First-principles data

A (10-11) film of Ta2W3Mo2 (about 11 Å thick (on the ordered crystal's own axes), with Ti for the outermost Ta) was studied in DFT (r2SCAN), where its theoretical band gap equals 0.00 eV.

The Cs_K defect in KBrF6 (R-3m, rhombohedral) (1 in 8) was studied in DD-RSH-CAM, where its theoretical widest gap near the Fermi level equals 8.062 eV and its theoretical gap between filled and empty levels equals 8.062 eV.

Cs2GeF2Cl4 (I4/mmm, tetragonal) was studied in PET-MAD-S 1.6 (machine-learned potential), where its bulk modulus equals 12 GPa.

Hf2ZrFe6Al3 (Immm, orthorhombic) was studied in optB88-vdW, where its density of states within about 0.4 eV of the Fermi level equals 1.062 states/eV per atom, its spin polarisation near the Fermi level equals -40.73 % and its largest spin moment on one atom equals 0.459 μB.

bcc Na was studied in AM05, where its volume equals 36.3 Å³/atom. Experiment gives Na (Im-3m) a volume of 37.71 Å³/atom (5 K, diffraction).

Within DFT (PBEsol), Ag2HgGeTe2S2 (C2, monoclinic) is found to have a volume of 26.6 Å³/atom.

Within RS-DDH, a neutral In vacancy (site 4 of 4) in In4Al4P3As5 (Cm) (32-atom cell) (remark: doubtful: the moment doesn't fit the electron count, so bands are partly filled on this k-mesh) is found to have a theoretical widest gap near the Fermi level of 0.827 eV, a theoretical gap between filled and empty levels of 0.000 eV, a net spin moment of the cell of 1.5 μB and a largest spin moment on one atom of 0.390 μB.

Within DFT (PBEsol), the (100) Pd2PtSn2 surface (Cmc2_1, orthorhombic) (6.5 Å film) (remark: doubtful) is found to have a density of states within about 0.2 eV of the Fermi level of 0.420 states/eV per atom.

Within r2SCAN+SOC, the I_Se defect (next to 3 Ag, 1 Bi and 2 Sb) in Ag2BiSbSe4 (Imma, orthorhombic) (1 in 16) (remark: doubtful: it includes the strain energy of another functional's geometry) is found to have a substitution energy of 0.60 eV.

Within hybrid DFT (HSE06), the (11-20) ordered K0.8Na0.2At surface (R-3m, rhombohedral) (7.5 Å film) is found to have a mean distance to the nearest neighbour of 3.496 Å, a distance between the film's outermost nuclei of 5.233 Å and a shortest distance between two atoms of 3.219 Å.

CsRbV2N4 (F-43m, cubic) was studied in DFT (PBEsol), where its volume equals 17.5 Å³/atom.

Within optB88-vdW, the (11-20) La2PdCuGe2 surface (P-6m2, hexagonal) (4.3 Å film) (remark: doubtful: it includes the strain energy of another functional's geometry) is found to have a surface energy of 1.34 J/m2.

The Au_Hg defect in HgZn2Se3 (Cc, monoclinic) (1 in 6) was studied in hybrid DFT (HSE06), where its theoretical widest gap near the Fermi level equals 1.017 eV and its theoretical gap between filled and empty levels equals 0.000 eV.

Within PBEsol+U, the (100) surface of Li3UO4 (I4/mmm) (11.1 Å film) is found to have a surface energy of 0.73 J/m2.

NbV2B6 (R-3m, rhombohedral) was studied in DFT (PBEsol), where its energy of formation equals -0.75 eV/atom.

the (010) TiCo2NiSi2 surface (P2_1/m, monoclinic) (7.3 Å film) was studied in LDA (VWN), where its density of states within about 0.2 eV of the Fermi level equals 0.732 states/eV per atom.

Within DFT (PBEsol), GdAgCu4 (F-43m, cubic) is found to have a density of states within about 0.4 eV of the Fermi level of 0.501 states/eV per atom, a spin polarisation near the Fermi level of -10.77 % and a largest spin moment on one atom of 7.013 μB.

the (110) Mn3Co5Ni2 surface (P4/mmm, tetragonal) (6.9 Å film) was studied in DFT (PBEsol) (remark: not the ground state), where its surface energy equals 2.93 J/m2.

Within r2SCAN+D3(BJ), the neutral H_i defect in BrCl (Cmcm, orthorhombic) (32-atom cell) is found to have a net spin moment of the cell of 1 μB and a largest spin moment on one atom of 0.232 μB.

Within AM05, the neutral Pt_Rh defect in La3Rh2PtSn3 (P31m, trigonal) (27-atom cell) is found to have a density of states within about 0.4 eV of the Fermi level of 0.497 states/eV per atom.

Within DFT (r2SCAN), Co2Pt4Ni3 (C2/m) is found to have a volume of 13.1 Å³/atom.

the (010) CuIn3 surface (P2_1/m, monoclinic) (11.8 Å film) was studied in BEEF-vdW, where its density of states within about 0.2 eV of the Fermi level equals 0.440 states/eV per atom.

Within HISS, RuO2 (Pa-3) is found to have a density of states within about 0.4 eV of the Fermi level of 0.261 states/eV per atom.

The neutral Sc_Ge defect in Sc3FeIn3Ge2 (P31m, trigonal) (27-atom cell, from the pure elements) was studied in DFT (r2SCAN), where its defect formation energy equals 3.46 eV.

C substituting for N (next to 1 Hf and 5 Zr) in Hf3Zr2N5 (I4/mmm) (1 in 25) was studied in DFT (r2SCAN), where its substitution energy equals 1.38 eV.

MoNi7 (Amm2) was studied in DFT (PBEsol), where its density of states within about 0.4 eV of the Fermi level equals 1.446 states/eV per atom.

Within DFT (PBEsol), the (110) inverse Heusler Mn2CoGa surface (F-43m, cubic) (4.0 Å film) is found to have a net moment of 2.09 μB/atom.

The Ti_Y defect in YScO4 (Cm, monoclinic) (12.5% Ti) was studied in DFT (PBEsol), where its net spin moment of the cell equals 1 μB and its largest spin moment on one atom equals 0.207 μB.

A neutral Te vacancy (site 2 of 3) in Ti5Te8 (C2/m) (26-atom cell) was studied in r2SCAN+SOC, where its density of states within about 0.4 eV of the Fermi level equals 0.856 states/eV per atom.

Within r2SCAN+D3(BJ), Zr8NO2 (P-3m1) is found to have a theoretical band gap of 0.00 eV.

The (110) surface of TaPtCuZn (F-43m) (8.7 Å film) was studied in hybrid DFT (HSE06), where its theoretical band gap equals 0.00 eV.

The neutral N_i defect in NbTi5Si6 (Immm, orthorhombic) (24-atom cell) was studied in DFT (r2SCAN), where its largest shift of a host atom equals 0.449 Å.